| Formula | Space group | System | measured | Method | Remark | Result |
|---|---|---|---|---|---|---|
| KInI₃ | R3 | - | - | DFT (PBEsol) | doubtful | mean electronic dielectric constant ε∞ 8.192; zero-frequency electronic refractive index (directional average) 2.862 |
| PdNi₁₂Ag₃ | P4/mmm | - | - | MS-B86bl | - | magnetic moment 0.5 μB per atom |
| H4MnO2Cl2 | C2/m | - | - | r2SCAN meta-GGA | not the ground state; doubtful | harmonic average of the effective mass of holes over crystal directions 1.966 m_e |
| Ta₃In₂S₆ | R32 | - | - | HSE06 hybrid DFT | doubtful: it relaxed to a cell whose proportions differ from the given one's by over 8% | volume 23 A^3/atom |
| CrNb₉ | P4/mmm | - | - | SevenNet-l3i5 (machine-learned potential) | - | E_form 0.0 eV/atom |
| MnRhCoGe | F-43m | - | saturation moment per atom 1.225 μB (LiMgPdSn-type (Y-type) cubic Heusler, 5 K, vibrating sample magnetometry up to 50 kOe) | PBEsol+SOC | - | magnetic moment 1.3 μB per atom |
| NaLiZnS₂ | P3m1 | (0001) in-plane biaxial strain of +1.5%, no out-of-plane cell relaxation | - | WC | - | conduction-band effective mass 0.19 m_e |
| Si5Ge6C | P3m1 | +1.5% uniaxial strain along [0001] | - | r2SCAN meta-GGA | - | volume 20 A^3/atom |
| PbCdS₂ | P3m1 | - | - | HSE06@PBE | - | computed energy gap 1.8 eV |
| Ba₂CuCd₄Al₃ | P-4m2 | - | - | HSE06 hybrid DFT | - | computed energy gap 0.0 eV |
| In₅N₃Sb₂ | R3m | - | - | MACE-MPA-0 (machine-learned potential) | - | single-crystal elastic constant C11 75.62 GPa; single-crystal elastic constant C12 40.93 GPa; single-crystal elastic constant C13 24.27 GPa; single-crystal elastic constant C33 80.10 GPa; single-crystal elastic constant C44 -0.08 GPa |
| CaIn₂I₄ | C2/m | - | - | DFT (PBEsol) | - | elastic Debye temperature θD 110.8 K |